First-principles data

Calculations on V₄O₅F₇ (space group P1) with Boltzmann equation in r²SCAN+U (remark: without scattering by spins) yield a κ_L,max/κ_L,min at 300 K from the r²SCAN+U phonon BTE of 1.58, a κ_lat along the lowest-conductivity axis (T = 300 K, BTE, r²SCAN+U) of 4.47 W m-1 K-1 and an average κ_lat (r2SCAN+U, 300 K) of 5.63 W m-1 K-1.
Calculations on VCrC (space group P2₁2₁2) with DFT-r2SCAN (remark: the magnetic order is undecided) yield a largest local moment of 0.71 Bohr magnetons, a magnetization of 0.00 T, a magnitude of the spin polarization at the Fermi level of 0.00 % and a ferromagnetic stabilization energy relative to the lowest competing magnetic order of -3 meV per magnetic atom.
With DFT-r2SCAN, we obtain for CuGa5Se8 (space group P-42m) an atomic volume of 24 Å³/atom.
Calculations on CaMg2As2 (space group P-3m1) with an optimally tuned hybrid with spin-orbit coupling yield a calculated band gap of 2.1 eV.
With DFT-r2SCAN, we obtain for SiPN₃ (space group P2₁) a magnetization M of 0.0 μB/atom.
Calculations on Pt₂Cu (space group Pnma) with DFT-r2SCAN yield a calculated band gap of 0.0 eV.
With DD-r²SCANH with spin-orbit coupling, we obtain for foordite (tin niobate) an energy by which the lowest direct gap exceeds the band gap with the DD-r2SCANH functional of 0.12 eV.
With r²SCAN, for the best-conducting or the mean polarisation, we obtain for TiVGeC (space group P3̄m1) (remark: above a zero of ε1 at 1.57 eV that is too damped to count) an energy of the lowest-lying plasmon mode for the most conducting or the mean polarization of 20.98 eV.
With DFT-HSE06, we obtain for HgBeTe2 (space group I-42d) a calculated band gap of 1.9 eV.
Calculations on SrCuScTe₃ (space group Cmcm) with DFT-r2SCAN yield a calculated smallest direct band-gap energy E_g,dir of 0.76 eV.
With r²SCAN, harmonic, we obtain for P₄ON₆ (space group Pnnm) a lowest Γ-point optical phonon frequency (r2SCAN, negative if imaginary) of 80 1/cm, a highest optical phonon frequency at the Gamma point calculated with r2SCAN without LO/TO splitting of 1440 1/cm, a lowest cell-doubling phonon frequency (r2SCAN, negative if imaginary) of -42 1/cm, a phonon ω_min (r2SCAN, negative if imaginary, else 0) of -42 1/cm and a highest r2SCAN phonon frequency of 1498 1/cm.
Calculations on the NaZn₄Sb₃(202̄3) surface (space group P6₃/mmc) with DFT-PBEsol (remark: perhaps lowered by a distortion) yield a surface formation energy of 0.4 J/m2.
Calculations on Mg₂ZnAs₂ (space group P3m1) (temperature: 900, carriers: electrons, doping: 19) with DFT-r2SCAN yield a thermoelectric power factor (PF) anisotropy ratio, best/worst axis, with electron doping optimised for the best axis (AMSET, T = 900 K) of 3.4, a zT_max (n-type, 900 K, assumed κ_lat) of 1.29, a conduction-band deformation potential of 2.2 eV and a high-frequency dielectric constant ε_∞ used in the AMSET calculation of 10.8.
With Meep, on r²SCAN, we obtain for BaGdMo2N5 (space group P4/mmm) a contrast for dense lines and spaces on the mask of 99.6 % and a reticle-induced offset in best focus between two pitches of 6.6 nm.
Calculations on Ag₁₁V₆O₂₆ (space group P1̄) (temperature: 300, mass of: Ag, mass: 63.5) with Boltzmann equation in r²SCAN+U, with Ag's mass set to 63.5 (remark: without scattering by spins) yield a κ_ph along b (300 K, Peierls–Boltzmann equation, r²SCAN+U, mass substitution on one element) of 1.34 W m-1 K-1 and a phonon thermal conductivity in the c direction at 300 K from the BTE with r2SCAN+U force constants and an artificial mass for one element of 1.99 W m-1 K-1.
With r²SCAN+rVV10, we obtain for Hg4ZnSe5 (space group R3m) a shear elastic modulus of 14 GPa and a modulus of elasticity of 39 GPa.
Calculations on Sr₁₂Al₁₄O₃₃ (S12A7) (space group P1) with PBE0 yield a calculated smallest direct band-gap energy E_g,dir of 4.82 eV, a calculated electronic band gap E_g with SOC included of 4.82 eV, a ρ_calc of 3.46 g/cc and a decomposition energy (negative if stable) of 5 meV per atom.
Calculations on GeSeS (space group P2₁/c) with DD-r²SCANH with spin-orbit coupling yield an energy by which the lowest direct gap exceeds the band gap with the DD-r2SCANH functional of 0.36 eV.
Calculations on Sr₆Y₂Al₄O₁₅ (space group C2) with DFT-HSE06 yield a calculated band gap of 5.7 eV.
Calculations on Zr5CrSb2 (space group I4/mcm) with DFT-r2SCAN yield a K_0 of 110 GPa.
Calculations on BiZrO₄ (space group P1̄) with DFT-HSE06 yield a calculated band gap of 2.1 eV.
Calculations on LiGe2N3 (space group Cmc21) with DFT-HSE06 yield a calculated smallest direct band-gap energy E_g,dir of 4.43 eV, a calculated electronic band gap E_g with SOC included of 4.43 eV, a ρ_calc of 4.87 g/cc and a decomposition energy (negative if stable) of -114 meV per atom. In experiments on LiGe2N3 (Cmc21), the optical gap is 3.9 eV (at room temperature, by diffuse reflectance, on a powder) and the band gap is 4.16 eV.
With DFT-r2SCAN, we obtain for Ti₃MnCo₄ (space group R3̄m) a K_0 of 164 GPa.
With phonons at Γ and the response to a field (r²SCAN), we obtain for ordered Mg₀.₇₅Zn₀.₂₅Te (space group P4̄3m) an AMSET input static dielectric constant ε_0 of 8.1 and an effective polar-mode energy E_po of 31 meV.